rutile MnF2 (space group P4_2/mnm)
functional: GGA-PBE
cell volume per atom: 13.5 Å³ per atom
measured: volume 13.10 Å³/atom (diffraction)

monoclinic Cs2MoO4 (space group C2/m)
functional: GGA-PBE
cell volume per atom: 24.4 Å³ per atom
measured: Cs2MoO4 (Pnma): volume 23.15 Å³/atom (diffraction)

tetragonal Tl2BeSe4 (space group I-42m)
functional: HSE06 hybrid DFT
calculated minimum vertical gap between the valence and conduction bands: 0.97 eV

monoclinic RbGaTe2 (space group C2/c)
functional: r²SCAN+rVV10
cell volume per atom: 37.4 Å³ per atom

K2CdAu2(CN)6 (space group C2/m)
functional: r2SCAN meta-GGA
net spin moment: 0.00 Bohr magnetons per atom

tetragonal EuAu2Al2 (space group I4/mmm)
functional: r2SCAN meta-GGA
site magnetic moment (max.): 6.83 μ_B
saturation magnetization: 0.00 T
unsigned degree of spin polarisation at E_F: 0.0 %
energetic preference for ferromagnetism over the lowest-lying alternative ordering: -11 meV per magnetic atom

orthorhombic BaThTi2O6 (space group Pmc2_1)
functional: r²SCAN+U
site magnetic moment (max.): 0.64 μ_B
saturation magnetization: 0.00 T
energetic preference for ferromagnetism over the lowest-lying alternative ordering: -21 meV per magnetic atom

hexagonal Sc3Ti2Ge3 (space group P6_3/mcm)
functional: GGA-PBE
cell volume per atom: 18.4 Å³ per atom

rhombohedral AsCl7 (space group R3m)
functional: PBE+D3
D_calc: 1.47 g/cc

orthorhombic KRa2Nb3O10 (space group Cmc2_1)
functional: HSE06 hybrid DFT
calculated minimum vertical gap between the valence and conduction bands: 4.88 eV
calculated band gap with SOC: 4.14 eV
D_calc: 6.28 g/cc
energy above the convex hull of competing phases: 18 meV atom⁻¹

CsAu2TaSe4 (space group P2)
functional: HSE06 hybrid DFT
calculated band gap: 1.82 eV

NiCr2O4 (space group Imma)
functional: PBEsol+DMFT at 600 K, paramagnetic
highest DMFT-calculated instantaneous local moment along the quantization axis: 3.07 μ_B
largest long-lived local moment along one axis in paramagnetic DMFT: 2.9 μ_B
DMFT band gap in the paramagnetic phase: 2.6 eV
measured: NiCr2O4 (spinel, Fd-3m): optical gap 1.8 eV (ceramic, 298 K, UV-Vis absorption)

trigonal CrVS3 (space group P-31c)
functional: r2SCAN meta-GGA
ΔE_f: -1.14 eV/atom

monoclinic Na2Cu2IrO6 (space group C2/m)
functional: r2SCAN meta-GGA
cell volume per atom: 11.4 Å³ per atom

tetragonal La3W2N7 (space group I4/mmm)
functional: r2SCAN meta-GGA
ΔE_f: -1.26 eV/atom

triclinic V3Re5B4 (space group P1)
functional: r2SCAN meta-GGA
bulk elastic modulus: 347 GPa

hexagonal SbCl5 (space group P6_3/mmc)
functional: HSEsol
cell volume per atom: 34.8 Å³ per atom
measured: volume 32.43 Å³/atom (diffraction)

rhombohedral Sr4Co4O11 (space group R-3m)
functional: r²SCAN+U
ΔE_f: -1.96 eV/atom

CrRuO4 (space group P21/m)
functional: r²SCAN+U
net spin moment: 0.00 Bohr magnetons per atom

NaAlS2 (space group I-42d)
functional: r²SCAN+rVV10
calculated band gap: 4.33 eV

Cs4AgCl3 (space group Pm-3m)
functional: r²SCAN+rVV10
cell volume per atom: 43.3 Å³ per atom

rhombohedral ZnBe2N2 (space group R3m)
functional: an optimally tuned hybrid (PBE-based)
short-range HFX fraction α_SR (tuned): 26.4 %
spatial spread of the Wannier orbital on which the hybrid functional is tuned: 1.22 Å²

cubic NaTl2LuF6 (space group Fm-3m)
functional: HSE06 hybrid DFT
calculated minimum vertical gap between the valence and conduction bands: 5.80 eV
D_calc: 6.85 g/cc
energy above the convex hull of competing phases: -5 meV atom⁻¹

Lu3PtAg2Al3 (space group P-62m)
functional: r2SCAN meta-GGA
net spin moment: 0.00 Bohr magnetons per atom

cubic Rb2AgRhCl6 (space group Fm-3m)
functional: r²SCAN+rVV10
ΔE_f: -1.47 eV/atom

tetragonal Zr2Ir5AlB2 (space group P4/mbm)
functional: r2SCAN meta-GGA
net spin moment: 0.00 Bohr magnetons per atom

monoclinic PrSI (space group P2_1/c)
functional: GGA-PBE
D_calc: 5.18 g/cc
energy above the convex hull of competing phases: 36 meV atom⁻¹
measured: PrSI (rhombohedral, R-3m): density 4.88 g/cm³ (X-ray density)

tetragonal Ta8GeTe (space group P4/nmm)
functional: GGA-PBE
D_calc: 14.25 g/cc
energy above the convex hull of competing phases: 29 meV atom⁻¹
atomisation energy per atom: 7.27 eV/atom
DOS at E_F: 0.73 per eV per atom

rhombohedral BaLa2Sb4 (space group R-3m)
functional: r2SCAN meta-GGA
cell volume per atom: 36.6 Å³ per atom

orthorhombic Li2MnTeSe (space group I2_12_12_1)
functional: HSE06 hybrid DFT
net spin moment: 0.00 Bohr magnetons per atom

trigonal CO2 (space group P-3m1)
functional: r²SCAN+D4
D_calc: 1.16 g/cc
measured: CO2 (solid, Pa-3): density 1.53 g/cm³ (solid)

CsCl-type CsAu
functional: PBE0
calculated minimum vertical gap between the valence and conduction bands: 2.59 eV
D_calc: 6.55 g/cc
measured: density 7.065 g/cm³ (CsCl type)